Calculated properties

ordered Hf0.5Ti0.5SeTe [Pm], biaxially strained by +0.5% in the (100) plane
functional: r2SCAN+rVV10
volume per atom: 27 Å3/atom

LiCaAs [P-6m2]
functional: DFT-LDA
remark: doubtful: the gap is so narrow that the bands may be inverted
harmonic mean of the directional hole effective masses: 0.726 mₑ

CdIn2S4 [I-42m], +3% shear strain between [001] and [100]
functional: GGA-PBEsol
strain energy: 1.470 meV atom⁻¹
τ: 0.629 GPa

CaPt3Cu2 [P6/mmm]
functional: PET-OMat-S (machine-learned potential)
ΔHf: -0.5 eV/atom

VMnF6 [R-3]
functional: r²SCAN
remark: not the ground state
maximum local spin moment: 4.358 μB

ordered PbTe0.6S0.2Se0.2 [Cm]
functional: GGA-PBEsol
ΔHf: -0.4 eV/atom

chalcopyrite CuBSe2 [I-42d], ε_[110] = +3%, uniaxial
functional: MS-PBEl
strain energy: 5.366 meV atom⁻¹
longitudinal stress in uniaxial tension (+) or compression (−): 3.706 GPa

TaW3Mo4 [Pmmm], biaxially strained by +0.75% in the (100) plane
functional: HISS
volume per atom: 16 Å3/atom

YCo2B2 [Fddd]
functional: SevenNet-l3i5 (machine-learned potential)
B0: 164 GPa

HfNbAg [P4/nmm]
functional: PET-OMat-S (machine-learned potential)
volume per atom: 19 Å3/atom

zinc-blende MgSe [F-43m]
functional: r²SCAN
volume per atom: 26 Å3/atom

Ca2MgAsClI2 [Pm]
functional: r²SCAN
calculated density: 3.008 g/cm³
average nearest-neighbor distance: 2.715 Å
a: 7.184 Å
cell parameter along the b axis: 4.531 Å
c-axis length: 8.256 Å
∠(a, c) of the conventional cell: 105.7 degrees

BaTl2Te4 [Cccm]
functional: HSE
calculated density: 6.348 g/cm³
average nearest-neighbor distance: 2.957 Å
a: 7.318 Å
cell parameter along the b axis: 12.18 Å
c-axis length: 12.40 Å
avg. NN distance at the Tl site (4 neighbors): 2.883 Å

Sn2GeS3Se3 [P3m1]
functional: r2SCAN+D3(BJ)-ATM
frequency of the lowest Γ-point optical mode (negative values denote imaginary frequencies): 18.38 cm⁻¹

ordered Cd0.25Hg0.75Te0.75Se0.25 [Cm]
functional: GGA-PBEsol
polycrystalline transverse sound velocity: 1.379 km s⁻¹
ΘD (elastic): 144.2 K

Ba2HfO4 [I4/mmm]
functional: r²SCAN
static dielectric constant κ: 29

AgMnInS3 [P1]
functional: r²SCAN
B0: 59 GPa

Cd4Mg3Se2Te5 [R3m]
functional: r²SCAN
remark: without LO-TO splitting
highest phonon wavenumber at q = 0 (without LO–TO splitting): 302 cm⁻¹

TiAlC2 [P4/mmm], in the HfAlC2 lattice
functional: PBEsol+DMFT
highest long-lived on-site d-electron moment in the paramagnetic (PM) phase: 0.000 μB
maximum instantaneous local moment of a d shell: 1.448 μB
mass enhancement factor: 1.019

B3 BeSe, biaxially strained by +0.5% in the (001) plane
functional: GGA-PBEsol
volume per atom: 17 Å3/atom

Ti2HfSn [Cmcm]
functional: GGA-PBEsol
DOS near EF (about ±0.2 eV): 0.748 states/eV per atom
arithmetic mean of the Voigt and Reuss shear moduli: 62.64 GPa
polycrystalline Young's modulus (Hill): 160.4 GPa
polycrystalline Poisson's ratio ν (Hill average): 0.281
longitudinal acoustic velocity (polycrystalline average): 4.831 km s⁻¹
polycrystalline transverse sound velocity: 2.668 km s⁻¹

ZnAl2SnAs4 [I-42m]
functional: PET-OMat-S (machine-learned potential)
volume per atom: 25 Å3/atom

WAlO4 [Cmmm], under biaxial strain of +2% in the (001) plane, other dimensions fixed
functional: GGA-PBEsol
frequency of the lowest Γ-point optical mode (negative values denote imaginary frequencies): 177.2 cm⁻¹

C40 TiSi2 [P6222]
functional: GGA-PBEsol
volume per atom: 14 Å3/atom
observed: TiSi2 (Fddd): volume = 14.14 Å³/atom (diffraction)

Ga6P2As3Sb [P3m1]
functional: GGA-PBEsol
volume per atom: 23 Å3/atom

GeO2 [Ima2], -2% uniaxial strain along [100]
functional: r²SCAN
cell parameter along the b axis: 8.526 Å
c-axis length: 5.108 Å
calculated density: 2.990 g/cm³
average Poisson strain: 1.442 %
observed: unstrained GeO2 (rutile, P42/mnm): density = 6.2777 g/cm³ (298 K, X-ray density)

CoAl3 [P4/mmm]
functional: AM05
frequency of the lowest Γ-point optical mode (negative values denote imaginary frequencies): 114.1 cm⁻¹

rock-salt SrS [Fm-3m]
functional: GGA-PBEsol
volume per atom: 27 Å3/atom
observed: volume = 27.26 Å³/atom (diffraction)

RuAuO3 [Pmmm]
functional: MACE-MPA-0 (machine-learned potential)
remark: doubtful: it relaxed to a cell whose proportions differ from the given one's by over 8%
ΔHf: -0.7 eV/atom

half-Heusler NaZnSb [F-43m]
functional: DFT-LDA
arithmetic mean of the Voigt and Reuss shear moduli: 30.17 GPa
polycrystalline Young's modulus (Hill): 74.83 GPa
elastic stiffness c11: 88.78 GPa
elastic stiffness c12: 27.55 GPa
elastic stiffness c44: 29.88 GPa
polycrystalline Poisson's ratio ν (Hill average): 0.240

KRbMg3GeP4 [P2], ε_[001] = -2.4%, uniaxial
functional: r²SCAN
theoretical electronic band gap: 1.1 eV

Ta3TiV2C6 [P3m1]
functional: GGA-PBEsol
volume per atom: 10 Å3/atom